Computed values

When WMo2Cr (P4/mmm, no. 123) is calculated with DFT-PBEsol, the computed E_gap is 0.00 eV. We ran r2SCAN+D3(BJ)-ATM on In3Ga2P2As3 (0 1 0) (Cm, no. 8) (6.2 Å slab) and found that its computed E_gap is 0.68 eV. We ran mBEEF on ErTiSi (P4/nmm) and found that its computed E_gap is 0.00 eV. When a sheet of GeSbTe3 (R-3) (2 layers) is calculated with optB86b-vdW, the computed E_gap is 0.44 eV. We ran hybrid DFT (HSE06) on Co4Al5Si (C2/m, no. 12) and found that its computed E_gap is 0.00 eV. We ran MS-PBEl on the (10-11) surface of Rb2HfCl6 (R-3) (11.6 Å film) and found that its computed E_gap is 4.59 eV. When H2InPO5 (P-1, no. 2) is calculated with DFT-PBEsol, the computed E_gap is 3.59 eV. When LaCoPO (1 0 0) (P4/nmm, no. 129) (7.8 Å slab) is calculated with DFT (LDA), the computed E_gap is 0.00 eV. Experimentally, bulk LaCoPO (P4/nmm) has a band gap of 0 eV (metallic, no gap). When Ti5WGe2Si2 (0 1 0) (Cmmm, no. 65) (8.7 Å slab) is calculated with HISS, the computed E_gap is 0.00 eV. We ran HISS on a nanosheet of PbGe2Br6 (C2/m, no. 12) (2-layer) and found that its computed E_gap is 3.46 eV. We ran HSEsol on a nanosheet of Ge2SeTe (R3m, no. 160) (layer number N = 1) and found that its computed E_gap is 1.00 eV. When CoPS (1 1 0) (Pmn21, no. 31) (13.3 Å slab) is calculated with HISS, the computed E_gap is 1.34 eV. Experiment gives bulk CoPS (pyrite-type derivative, tetragonal) a band gap of 0.4 eV (298 K). When a nanosheet of Bi2In3SbTe9 (Cm, no. 8) (2-layer) is calculated with HSE06+D3, the computed E_gap is 0.46 eV. We ran DFT-PBEsol on Y12SiGeTe6Se4 (C2/m) and found that its computed E_gap is 0.00 eV. When Fe5Ni3B4 (Amm2, no. 38) is calculated with DFT (r2SCAN), the computed E_gap is 0.00 eV. We ran r2SCAN+D3(BJ) on the (001) surface of Sc2GaSn3 (I41/amd) (22.6 Å film) and found that its computed E_gap is 0.00 eV.